compound & space group & system & functional & remark & result & observed \\
\hline
LaRu2Si2N & I4/mmm & - & LDA & - & density of states within about 0.2 eV of the Fermi level 0.276 states/eV per atom & - \\
Tl3OAt & P63/mmc & - & HSE06 & - & lattice constant a 7.436 Å; lattice constant c 6.514 Å; density 8.933 g/cm³; mean distance to the nearest neighbour 2.804 Å; shortest distance between two atoms 2.574 Å & - \\
Zr5TiGa2C2 & Amm2, orthorhombic & - & HSE06 & - & volume 17.1 Å³/atom & - \\
Sr2AgBi & Fm-3m, cubic & - & PBEsol & - & lowest optical phonon at the zone centre (negative if imaginary) 51.62 cm⁻¹ & - \\
Sr2CoPtO6 & I4/m, tetragonal & - & PBEsol & - & energy of formation -1.65 eV/atom & - \\
La2Au3Zn4Ga & P-4m2 & - & r2SCAN & - & lattice constant a 4.326 Å; lattice constant c 10.92 Å & - \\
GaPb5STe5 & P1, triclinic & pair in the close arrangement & PBEsol & doubtful: the reference from which the result counts may be unsound & interaction energy of the pair (negative for attraction) -0.130 eV & - \\
Nb3MoRu & Cmcm, orthorhombic & - & r2SCAN & - & energy of formation -0.26 eV/atom & - \\
Y2Pt3AuAl4 & P-4m2 & Pd substituting for Pt (4-fold site), 1 in 12 & HSE06 & - & density of states within about 0.4 eV of the Fermi level 0.483 states/eV per atom & - \\
ZrNi2Si2 & I4/mmm, tetragonal & (100) surface, t_film = 7.5 Å & r2SCAN & - & mean distance to the nearest neighbour 2.339 Å; distance between the film's outermost nuclei 6.009 Å; shortest distance between two atoms 2.216 Å & - \\
Mg2YAg & Cmcm & - & HSE06 & - & density of states within about 0.4 eV of the Fermi level 0.515 states/eV per atom & - \\
Sc3IrRhCu & C2/m, monoclinic & - & PBEsol & - & volume 16.3 Å³/atom & - \\
Sr2In3 & Fdd2, orthorhombic & neutral Sr-site vacancy, indium-rich, 30 atoms/cell & r2SCAN & - & defect formation energy 1.21 eV & - \\
W2NiB2 & Immm, orthorhombic & - & r2SCAN & - & lattice constant a 3.189 Å; lattice constant b 4.543 Å; lattice constant c 7.062 Å; density 14.54 g/cm³; mean distance to the nearest neighbour 2.089 Å; shortest distance between two atoms 1.853 Å & - \\
La4Zn3Ga & R-3m, rhombohedral & (11-20) surface, t_film = 13.1 Å & r2SCAN & - & density of states within about 0.2 eV of the Fermi level 0.895 states/eV per atom & - \\
K2NaNbO4 & I-4, tetragonal & (100) surface, t_film = 5.7 Å & SevenNet-l3i5 (machine-learned potential) & - & surface energy 0.21 J/m2 & - \\
trinickel silicide (Ni3Si) & Pm-3m, cubic & - & r²SCAN+rVV10 & - & density of states within about 0.4 eV of the Fermi level 0.597 states/eV per atom & - \\
BaDy2NiO5 & Immm & (100) surface, 5.6 Å film & PBEsol & doubtful: the cells may be in different spin or electronic states, so their differences needn't come from the stated change & density of states within about 0.2 eV of the Fermi level 1.419 states/eV per atom; spin polarisation near the Fermi level -97.40 % & - \\
MnAuZn2 & I-4m2, tetragonal & (100) surface, t_film = 4.0 Å & PBEsol+DMFT & - & largest lasting moment of a d shell in the paramagnet 3.833 μB; largest instantaneous moment of a d shell 3.888 μB & - \\
Ca2LaAg2Ge2 & - & (11-20) film, about 11 Å thick (on the ordered crystal's own axes) & HSE06 & - & calculated band gap 0.00 eV & - \\
NbPd & P4/mmm, tetragonal & - & SCAN+rVV10 & - & energy of formation -0.36 eV/atom & - \\
Ba2NiO4 & I4/mmm, tetragonal & neutral Ni-site vacancy, 35-atom supercell, referenced to the pure elements & r²SCAN+rVV10 & - & defect formation energy 4.49 eV & - \\
BaMg4Ge3 & P4/mmm, tetragonal & - & HISS & - & density of states within about 0.4 eV of the Fermi level 0.091 states/eV per atom & - \\
beta-arsenic tritelluride & R-3m, rhombohedral & 2D form, thickness 1 layer & rVV10 & - & calculated band gap 0.64 eV & bulk As2Te3 (C2/m): band gap 0.43 eV \\